Formula, Symmetry, System, Functional, Result, measured
CuNbS₂, No. 194, NM calculation, DFT (PBE), density ρ 5.05 g/cc; crystal binding energy relative to isolated atoms 4.96 eV/atom; DOS at the Fermi level 0.04 per eV per atom, -
NH₄Cl₃, No. 160, -, rev-vdW-DF2, density ρ 1.88 g/cc, -
MnVF₆, No. 14, -, r2SCAN meta-GGA, density ρ 3.55 g/cc; E_compound − E_competing phases 7 meV atom⁻¹; crystal binding energy relative to isolated atoms 4.72 eV/atom; DOS at the Fermi level 0.31 per eV per atom, -
delafossite LaCuO2, R-3m, -, r2SCAN meta-GGA, cell volume per atom 18.1 Å³ per atom, volume = 18.10 Å³/atom (diffraction)
Ta₃W₄Al, No. 44, -, DFT (PBE), density ρ 16.17 g/cc; crystal binding energy relative to isolated atoms 7.72 eV/atom; DOS at the Fermi level 0.51 per eV per atom, -
CsTl₄F₅, No. 12, -, r2SCAN meta-GGA, cell volume per atom 25.5 Å³ per atom, -
Th2AsTeCl3, Cmcm, -, r2SCAN+rVV10, formation energy from the elements -1.96 eV/atom, -
AlSCl, No. 31, -, r2SCAN+rVV10, net magnetic moment μ 0.00 μB per atom, -
TlS, No. 189, -, HSE06 hybrid DFT, computed Eg^dir 1.72 eV, "TlS (TlS II, α-NaFeO2 type, R-3m): optical gap = 1.0 eV (298 K, high-pressure phase retained at ambient pressure, uncertainty 0.1 eV, optical absorption)"
ClF₂, No. 2, -, r2SCAN+rVV10, formation energy from the elements -0.61 eV/atom, -
Rb₂MoO₂S₂, No. 15, -, HSE06 hybrid DFT, computed Eg^dir 3.16 eV, -
RbCrCl₃, No. 15, -, DFT (PBE), cell volume per atom 28.4 Å³ per atom, -